Computed values

At the GGA-PBEsol level, the (101̄0) face of NiAs-type NiTe (space group P6₃/mmc) (6.9 Å thick layer) shows an E_vac − EF of 4.56 eV.
According to PET-OMat-S (machine-learned potential), Hf2TiCN2 (space group P3m1) has a formation energy from the elements of -1.52 eV/atom.
According to WC, Al₂CaGa₂O₇ (space group P1̄) (remark: doubtful: it includes the strain energy of another functional's geometry) has a formation energy from the elements of -2.58 eV/atom.
According to GGA-PBE, the (112̄0) face of CrN (space group P6̄m2) (6.7 Å thick layer) has a density of states within about 0.2 eV of the Fermi energy of 0.975 states/eV per atom.
At the PBE+D3 level, the (1 0 0) face of AlGa₄P₅ (space group I4̄) (13.1 Å thick layer) shows a computed E_gap of 1.23 eV.
According to r²SCAN, the (0 0 1) face of HfMoN₂O₂ (space group C2/m) (13.0 Å thick layer) has a computed lowest direct bandgap of 1.569 eV.
At the GGA-PBE level, a neutral phosphorus monovacancy (site 2 of 5) in AsGa₆P₅ (space group P3m1) (simulation box of 36 atoms) (remark: doubtful) shows a cell spin magnetic moment of 0.250 μB and a largest local spin magnetic moment μ_spin of 0.029 μB.
According to r²SCAN, a neutral arsenic antisite on the gallium site in CuPt-type As₂GaIn (28-atom supercell, elemental reference states) has a formation energy of 2.01 eV.
According to TPSS, a neutral H interstitial in MnS (space group R-3m) (28-atom cell, Mn-rich) (remark: doubtful: it includes the strain energy of another functional's geometry) has a formation energy of 1.80 eV.
At the rev-vdW-DF2 level, a silicon-on-arsenic substitution in As₂Ge₂Te₅ (space group P3̄m1) (25% Si doping) shows a cell parameter a of 4.116 Å, a cell length c of 16.67 Å, a mean dopant-site bond length (CN = 6) of 2.908 Å and a change in cell volume per atom of -1.637 %.
At the rSCAN level, a neutral aluminum antisite on the gallium site in Al₂GaO₆Sc (space group R3) (40-atom supercell, elemental reference states) (remark: doubtful: it includes the strain energy of another functional's geometry) shows a formation energy of -2.97 eV.
At the GGA-PBE level, the (0 0 1) face of rock-salt CTi (space group Fm3̄m) (4.3 Å thick layer) shows an E_vac − EF of 3.81 eV. Measurements on it find a work function of 3.8 eV ((001) face, experiment quoted from Oshima et al.).